## Ag (Fm-3m), -0.75% biaxial strain in the (001) plane
r2SCAN results
remark: doubtful: the k-mesh, or the interpolation on it, may be too coarse
volume: 17.3 Å3/atom
experimental value: unstrained Ag (Fm-3m): volume = 16.87 Å³/atom (diffraction)

## InBN2 (P-4m2), (001) biaxial strain, ε = -3%
r2SCAN results
strain energy per atom: 22.78 meV/atom
mean in-plane stress (negative in compression): -12.57 GPa

## half-Heusler MgCuBi
PET-OMAD-S (machine-learned potential) results
polycrystalline longitudinal elastic wave velocity vl: 3.572 km s⁻¹
transverse sound velocity vt of the polycrystalline aggregate: 1.968 km s⁻¹
Debye temperature from elastic wave velocities: 236.0 K

## TiVC2 (P4/mmm)
r2SCAN results
DOS within ~0.2 eV of EF: 0.408 states/eV per atom
mean Fermi velocity ⟨vF⟩: 4.595 10⁵ m/s

## BaSe3 (P-421m)
LDA results
orientationally averaged effective hole mass (harmonic average): 0.665 m_0

## InCu2Sb (P-6m2)
r2SCAN results
Debye temperature from elastic wave velocities: 267.7 K

## TiNbC2 (P4/mmm)
PET-OMat-S (machine-learned potential) results
E_f: -0.73 eV per atom

## B2 ScRu (Pm-3m), -0.5% biaxial strain in the (001) plane
PBEsol results
remark: doubtful: the k-mesh, or the interpolation on it, may be too coarse
room-temperature resistivity: 7.8 micro-ohm cm